First-principles data

Compound & Space group & Case & Theory & Remark & Result & measured \\
\hline
BiScO$_{3}$ & #160 & - & DFT-r2SCAN & - & formation energy per atom -2.56 eV/atom & - \\
AlB$_{7}$N$_{8}$ & #44 & - & GFN1-xTB (tight binding) & doubtful: it relaxed to a cell whose proportions differ from the given one's by over 8% & volume per atom 10.6 Å^3/atom & - \\
In4GaAlAs6 & P3m1 & +0.8% biaxial strain in the (0001) plane & DFT-HSE06 & - & computed direct gap E$_{g}$,dir 0.724 eV & - \\
Mg$_{4}$As$_{2}$O$_{9}$ & #147 & P-3 order with 25% unlike pairs & DFT-PBE & - & crystal density 3.484 g/cm^3; avg. NN distance r$_{NN}$ 1.905 Å; lattice constant a 5.044 Å; unit cell dimension c 16.91 Å & - \\
Ga$_{2}$PAs & #156 & +3% biaxial strain in the (0001) plane & GLLB-SC & - & electron effective mass m* 0.13 m_e & - \\
Sc$_{2}$SeTe$_{2}$ & #187 & +2% biaxial strain in the (0001) plane & PET-OMAD-S (machine-learned potential) & - & volume per atom 30.6 Å^3/atom & - \\
TiO$_{2}$ & #154 & -0.8% biaxial strain in the (0001) plane & PW91 & - & E(ε) − E(0) 0.471 meV per atom; mean in-plane stress σ$_{∥}$ (positive = tensile) -0.477 GPa & - \\
Cd$_{2}$Zn$_{3}$S$_{3}$Te$_{2}$ & #160 & +1% biaxial strain in the (11-20) plane & Stillinger-Weber (force field) & - & volume per atom 25.3 Å^3/atom & - \\
BaSi$_{6}$N$_{8}$ & #44 & +1% biaxial strain in the (100) plane & HSE06@PBE & - & computed E$_{g}$ 4.55 eV & - \\
LaScTa2O8 & P2 & - & DFT-PBEsol & - & electron effective mass m* 2.36 m_e & - \\
TiMoS$_{4}$ & #187 & - & PBE+D3(BJ) & - & volume per atom 17.7 Å^3/atom & - \\
CdHgSTe & #25 & - & DFT-PBE & doubtful & VRH shear modulus G 13.78 GPa; Young's modulus (Voigt–Reuss–Hill average) 37.29 GPa; isotropic Poisson ratio (VRH) 0.353; polycrystalline longitudinal sound velocity 3.107 km s⁻¹; transverse elastic wave velocity in the polycrystal 1.480 km s⁻¹; θ$_{D}$ from elastic constants 157.5 K & - \\
BiTeCl & #186 & +1% biaxial strain in the (0001) plane & GW (G0W0@LDA) & - & computed direct gap E$_{g}$,dir 1.649 eV & BiTeCl (P63mc): band gap 0.77 eV (an absorption edge that doping may raise slightly, at 5 K, by infrared transmission, on thin flakes) \\
HfRu2IrO8 & Pmmm & +1.5% biaxial strain in the (100) plane & DFT-PBE & - & volume per atom 11.5 Å^3/atom & - \\
NaCl-type SnSb & - & - & PBE+D3(BJ) & - & volume per atom 28.2 Å^3/atom & volume 28.79 Å³/atom (diffraction) \\
C40 TaSi$_{2}$ & #180 & - & PET-OMAD-S (machine-learned potential) & - & volume per atom 14.3 Å^3/atom & volume 14.47 Å³/atom (diffraction) \\